Computed values

Co<sub>3</sub>InN (Pm-3m) (under uniaxial strain of +1% in the [111] direction) was studied in SevenNet-l3i5 (machine-learned potential), where its volume equals 11.5 Å³/atom. Within PBE+D3(BJ), beta-Si<sub>3</sub>N<sub>4</sub> (P6<sub>3</sub>/m) (under 3 GPa) is found to have a volume of 10.4 Å³/atom. As measured, Si3N4 (P63/m) at ambient pressure has a volume of 10.39 Å³/atom (200 K, diffraction). Ho2Zr7Co2Ge4 (P4/mbm) was studied in GGA-PBE, where its volume equals 20.1 Å³/atom. Ge2N2O (Imm2) was studied in r²SCAN, where its volume equals 14.0 Å³/atom. Experiment gives Ge2N2O (Cmc21) a volume of 13.68 Å³/atom (diffraction). FePt2Cu (Pmmm) (-1% uniaxial strain along [010]) was studied in GGA-PBEsol, where its volume equals 13.5 Å³/atom. Within PET-MAD-S 1.6 (machine-learned potential), MgO (P42/mnm) is found to have a volume of 12.4 Å³/atom. Measurements on MgO (Fm-3m) find a volume of 9.44 Å³/atom (diffraction). cubic AlN (F-43m) (under 3 GPa) was studied in MEAM (force field), where its volume equals 10.3 Å³/atom. In experiments on AlN (P63mc) at ambient pressure, the volume is 10.43 Å³/atom (diffraction). Within CHGNet 0.3.0 (machine-learned potential), LiSr<sub>3</sub>IrO<sub>6</sub> (R-3c) ((0001) plane strained biaxially by -0.5%) is found to have a volume of 13.9 Å³/atom. MgTiO<sub>3</sub> (I4/mcm) (under 2 GPa) was studied in GGA-PBE, where its volume equals 10.5 Å³/atom. When MgTiO3 (R-3) at ambient pressure is measured, the volume is 10.25 Å³/atom (diffraction). Within PET-OMAD-S (machine-learned potential), Ta2Si (I4/mcm) (+1.5% biaxial strain in the (001) plane) is found to have a volume of 16.1 Å³/atom. GeC (Cm) was studied in GGA-PBE, where its volume equals 14.5 Å³/atom. WTeO<sub>6</sub> (P4/mmm) (under 5 GPa) was studied in r²SCAN, where its volume equals 13.2 Å³/atom.